DFT results

MoTe₄Br (P1̄, no. 2), Cl substitutional on Te (site 3 of 4), substitution level 1/16 by PBE+D3(BJ) -> a-axis lattice constant 6.668 Å, unit-cell edge length b 7.725 Å, length of lattice vector c 7.677 Å, average of the 3 shortest interatomic distances from the doping site 2.760 Å, relative change in volume per atom -0.988 %
rutile SnO2 (P42/mnm), Cl substituting for O, 1 in 16 by DFT (PBE) -> a-axis lattice constant 4.945 Å, length of lattice vector c 3.304 Å, average of the 3 shortest interatomic distances from the doping site 2.498 Å, relative change in volume per atom 6.642 %
HgZn₃S₂Te₂ (P3m1, no. 156), Sb substitutional on Te (site 1 of 4), substitution level 1/12 by DFT (PBEsol) -> a-axis lattice constant 4.116 Å, length of lattice vector c 27.26 Å, average of the 4 shortest interatomic distances from the doping site 2.572 Å, relative change in volume per atom -0.345 %
Sb₂Te₃ (R3̄m, no. 166) by PBE+D3(BJ) -> a-axis lattice constant 4.279 Å, length of lattice vector c 29.70 Å, D_calc 6.624 g/cm3, average distance from each atom to its closest neighbor 3.037 Å, mean interlayer distance 9.900 Å [measured: a = 4.25, c = 30.48 Å (hexagonal), density 6.44 g/cm³ (tetradymite)]
Ti₂Si₃C₅ (R3m, no. 160), In substitutional on Ti (site 2 of 2), 16.7% In doping by DFT (PBEsol) -> a-axis lattice constant 3.162 Å, length of lattice vector c 39.89 Å, average of the 4 shortest interatomic distances from the doping site 2.201 Å, relative change in volume per atom 1.504 %
cubic SrFeO₃ by DFT (PBE) -> a-axis lattice constant 3.861 Å, D_calc 5.524 g/cm3, average distance from each atom to its closest neighbor 2.090 Å, average distance between Fe and its 6 nearest neighbours 1.931 Å [measured: a = 3.869 Å (perovskite, cubic or pseudocubic cell), density 5.488 g/cm³ (perovskite, from unit-cell volume)]
LiH (Fm-3m), Ni substituting for Li, 3.7% Ni by r2SCAN meta-GGA (remark: doubtful) -> a-axis lattice constant 3.969 Å
BaTiO₃ (P4mm, no. 99), F substitutional on O (5-fold site), doped at 1 in 18, biaxially strained by -2.4% in the (001) plane by DFT (PBE) -> a-axis lattice constant 3.900 Å, length of lattice vector c 4.253 Å, average distance from the dopant atom to the nearest neighboring atom 2.354 Å, relative change in volume per atom -5.255 %
BP (R3m, no. 160), O substitutional on P, substitution level 1/25 by r2SCAN+rVV10 -> a-axis lattice constant 3.175 Å, length of lattice vector c 11.14 Å, average of the 3 shortest interatomic distances from the doping site 1.562 Å, relative change in volume per atom -2.769 %
Cu3Au-type Ag₃In by DFT-LDA -> a-axis lattice constant 4.085 Å [measured: a = 4.144 Å (diffraction)]
WNbS2Se2 (P-6m2) by PBE+D3(BJ) -> a-axis lattice constant 3.272 Å, length of lattice vector c 12.39 Å
GaAlP₂ (P4̄m2, no. 115), Ge substitutional on Ga, substitution level 1/8 by DFT (PBE) -> a-axis lattice constant 3.894 Å, length of lattice vector c 5.523 Å, average of the 4 shortest interatomic distances from the doping site 2.428 Å, relative change in volume per atom 0.334 %
Ba₂SnTiO₆ (P4mm, no. 99) by DFT (PBE) -> a-axis lattice constant 5.782 Å, length of lattice vector c 4.215 Å, D_calc 6.330 g/cm3, average distance from each atom to its closest neighbor 2.158 Å, average distance between Ba and its 12 nearest neighbours 2.923 Å
In₂Bi (P6̄m2, no. 187) by DFT (PBEsol) -> a-axis lattice constant 5.473 Å, length of lattice vector c 3.214 Å
NbSiC2 (P63mc) by r2SCAN meta-GGA -> a-axis lattice constant 3.201 Å, length of lattice vector c 11.09 Å
HfZrO₄ (I4₁/a, no. 88) by DFT (PBEsol) -> a-axis lattice constant 5.048 Å, length of lattice vector c 10.31 Å, D_calc 8.439 g/cm3, average distance from each atom to its closest neighbor 2.060 Å, average distance between Zr and its 4 nearest neighbours 2.078 Å